compound  symmetry  theory  net spin moment [μB/atom]  experiment
Ti5Ge3  No. 140  r2SCAN meta-GGA  0.00  -
PuCl2  No. 164  r2SCAN+rVV10  2.00  -
Gd2H2I3Br  No. 156  r2SCAN+rVV10  0.00  -
Hf3Co8Zn  No. 160  r2SCAN meta-GGA  0.79  -
NiPt3  No. 166  r2SCAN meta-GGA  0.43  -
Ni3Pt2Cu3  Pmmm  r2SCAN meta-GGA  0.33  -
GdGaGe2O7  P21/c  r2SCAN meta-GGA  0.64  -
La2NpS5  No. 62  r2SCAN meta-GGA  0.00  -
Ni3Cr10O18  No. 147  r2SCAN+U  0.00  -
Cr2PdPt9  P4/mmm  r2SCAN meta-GGA  0.00  -
La2MgTcO6  C2/m  r2SCAN meta-GGA  0.00  -
Ca3P  No. 62  r2SCAN+rVV10  0.25  -
K2MnV4O12  No. 14  r2SCAN+U  0.26  -
CeCuSn  No. 194  r2SCAN meta-GGA  0.35  saturation moment per atom 0.3333 μB (in a saturating field, 5 K, VSM magnetisation at 80 kOe)
LuTiO3  No. 9  r2SCAN+U  0.07  -
Sc2Cr2Si2C  C2/m  r2SCAN meta-GGA  0.00  -